Calculated properties

| Crystal | Space group | System | Method | Remark | Result | measured |
|---|---|---|---|---|---|---|
| Ru2Al3 | I4/mmm, #139 | uniaxial strain ε = -2% along [100] | PET-OMat-S (machine-learned potential) | without LO-TO splitting | maximum zone-center phonon frequency (no LO-TO splitting) 383 cm⁻¹ | - |
| SnPbGe2Si8 | P1, #1 | biaxially strained by +2.4% in the (010) plane | PET-OMat-S (machine-learned potential) | - | lowest optical phonon frequency at Γ (imaginary shown as negative) 57.68 cm⁻¹ | - |
| AgPd | P3m1, #156 | - | rev-vdW-DF2 | - | electronic density of states near the Fermi level (within about 0.2 eV) 0.785 states/eV per atom; Fermi velocity averaged over the Fermi surface 4.141 10⁵ m/s | - |
| TaNb5S6 | P-31m, #162 | biaxially strained by +1% in the (0001) plane | PBEsol | - | electronic density of states near the Fermi level (within about 0.4 eV) 0.601 states/eV per atom; E_strain 2.844 meV atom⁻¹; mean in-plane stress (negative in compression) 3.006 GPa | - |
| PbAl2SnO6 | Amm2, #38 | - | r2SCAN | - | cell volume per atom 11 Å³/atom | - |
| NiIn | P6/mmm | on the lattice of CuIn | r2SCAN | - | electronic density of states near the Fermi level (within about 0.2 eV) 0.501 states/eV per atom; largest on-site spin moment 0.000 Bohr magnetons; direction-averaged ω_p 4.879 eV; bare in-plane plasma frequency ω_p,ab 2.724 eV; ħω_p,c 7.521 eV; direction-averaged ρλ 14.33 10⁻¹⁶ Ω m² | - |
| WC-type OsB | - | - | LDA | - | electronic density of states near the Fermi level (within about 0.2 eV) 0.269 states/eV per atom; Fermi velocity averaged over the Fermi surface 7.446 10⁵ m/s | - |
| SnGeSiO6 | P312, #149 | biaxially strained by -1.5% in the (0001) plane | N12 | - | computed E_g^dir 2.831 eV | - |
| PtGe2 | Pnnm, #58 | biaxially strained by -1% in the (001) plane | r2SCAN | - | cell volume per atom 18 Å³/atom | unstrained PtGe2 (Pnnm): volume = 17.39 Å³/atom (diffraction) |
| MgHg2Se2Te | Cm, #8 | - | r2SCAN | - | electron band mass 0.06 m_e | - |
| RbNa2CuSe2 | I4mm | - | HSE06 | - | computed energy gap 2.7 eV | - |
| Rb4HCl2Br | P2/m, #10 | uniaxial strain ε = +1% along [100] | PET-OMAD-S (machine-learned potential) | - | cell volume per atom 35 Å³/atom | - |